First-principles data

With rVV10, we obtain for triclinic MoN2F4 (No. 2) (P = 4 GPa) a volume of 13.4 Å³/atom.
Calculations on rhombohedral CoCr2SnO6 (No. 146) with TASK (remark: doubtful) yield a hole mass (harmonic mean over directions) of 8.642 m_e.
Calculations on orthorhombic AuGe2SiP4 (No. 42) with DFT-PBEsol (remark: doubtful: the cell's symmetry or starting geometry may have kept it from a lower structure) yield a formation energy of -0.04 eV/atom.
Calculations on tetragonal Ni8Al3C (No. 89) with BEEF-vdW yield a formation energy of -0.05 eV/atom.
Calculations on orthorhombic SrPbTi2O6 (No. 25) with DFT-PBEsol (remark: doubtful: two programs disagree under PBEsol) yield a shear modulus (Hill average) of 71.89 GPa, a Young's modulus (Hill average) of 180.4 GPa, a longitudinal speed of sound in a polycrystal of 5.724 km/s, a transverse speed of sound in a polycrystal of 3.284 km/s and an elastic Debye temperature of 472.8 K.
With DFT-r2SCAN, we obtain for monoclinic Zr3CN2 (No. 8) a resistivity at 300 K of 95.3 μΩ cm.
Calculations on rhombohedral PtNi2Ge4 (No. 166) with DFT-PBEsol yield a volume of 15.1 Å³/atom.
With DFT-HSE06, we obtain for fluorite-type PtIn2 (+2.4% (111) biaxial strain) (remark: without LO-TO splitting) a highest zone-center phonon of 139 cm-1.
Calculations on tetragonal In4AsPBi2 (No. 82) with MS0 yield an energy of mixing from In2AsBi and In2PBi in the I-42d structure of 0.518 meV/atom.
With DFT-HSE06, we obtain for chalcopyrite CuGaS2 (-2% axial strain in the [110] direction) a calculated smallest direct gap of 2.184 eV, an energy relative to the unstrained cell of 2.438 meV/atom and a uniaxial stress, positive in tension of -2.060 GPa. Experiment gives unstrained CuGaS2 (chalcopyrite, I-42d) a band gap of 2.4 eV (300 K).
With DFT-PBEsol, we obtain for Sr2ZnO3 (Pnma) (+2% biaxial strain in the (100) plane) a lowest optical phonon at the zone centre (negative if imaginary) of 58.19 cm⁻¹, a mean electronic relative permittivity of 4.167 and a long-wavelength refractive index (mean over directions) of 2.041.
With PBEsol on HSE06 bands with spin–orbit coupling, we obtain for BeZnSTe (R3m) an electron mobility at 300 K (mean over directions) of 116.1 cm²/(V s), an electron mobility at 300 K (in the basal plane) of 98.96 cm²/(V s), an electron mobility at 300 K (along c) of 150.5 cm²/(V s), an electron mobility at 300 K (along the stress) of 150.5 cm²/(V s), an electron mobility at 300 K (across the stress, on average) of 98.96 cm²/(V s) and a hole mobility at 300 K (mean over directions) of 188.5 cm²/(V s).
Calculations on orthorhombic YInO3 (+0.8% (010) biaxial strain) with DFT-PBEsol (remark: without LO-TO splitting) yield a highest zone-center phonon of 598 cm-1. When unstrained YInO3 (P63cm) is measured, the highest zone-centre phonon is 611 cm⁻¹ (powder, 295 K, Raman).
Calculations on rhombohedral NiCu2In4 (No. 166) (+2% (0001) biaxial strain) with PET-MAD-S 1.6 (machine-learned potential) yield an energy relative to the unstrained cell of 4.353 meV/atom and a mean in-plane stress, positive in tension of 1.832 GPa.
Calculations on Ag2PbSiTe4 (I-42m) with DFT-PBEsol yield a volume of 32.5 Å³/atom.
Calculations on tetragonal BaLaO (No. 129) with HSE12s yield an elastic constant C33 of 32.12 GPa, an elastic constant C44 of 4.18 GPa, a Poisson's ratio (Hill average) of 0.284, a longitudinal speed of sound in a polycrystal of 3.003 km/s, a transverse speed of sound in a polycrystal of 1.649 km/s and an elastic Debye temperature of 159.7 K.
Calculations on Be2F3I (Cm) with HSE06+D3 yield a lowest optical phonon at the zone centre (negative if imaginary) of 39.26 cm⁻¹.
Calculations on tetragonal AuPt2Zn (No. 119) (-3% (001) biaxial strain) with vdW-DF3-opt1 yield a density of states within about 0.2 eV of the Fermi level of 0.687 states/eV per atom, a mean Fermi velocity of 4.086 10⁵ m/s, an energy relative to the unstrained cell of 14.53 meV/atom and a mean in-plane stress, positive in tension of -4.921 GPa.
Calculations on rhombohedral AgIO3 (No. 160) with GW (G0W0@PBE) yield a calculated smallest direct gap of 3.640 eV. Experimentally, AgIO3 (Pca21) has a band gap of 3.4 eV (approximate value).
Calculations on Fe2CoNiPd4P4 (I-42m) (+6.75% shear strain between [100] and [001]) with DFT-PBEsol (remark: without LO-TO splitting) yield a highest zone-center phonon of 463 cm-1.
Calculations on NaScOsH6 (F-43m) with HLE16 yield a hole mass (harmonic mean over directions) of 5.372 m_e.
Calculations on tetragonal LaNiAs (No. 109) with DFT-HSE06 yield a lowest optical phonon at the zone centre (negative if imaginary) of 72.41 cm⁻¹.
With DFT-PBEsol, we obtain for triclinic Zn3CdSSe2Te (No. 1) (-0.8% axial strain in the [001] direction) (remark: doubtful) a static dielectric constant of 10.9.
Calculations on tetragonal SrSc2S4 (No. 97) with PET-MAD-S 1.6+D3(BJ) (machine-learned potential) yield a lowest optical phonon at the zone centre (negative if imaginary) of 52.48 cm⁻¹.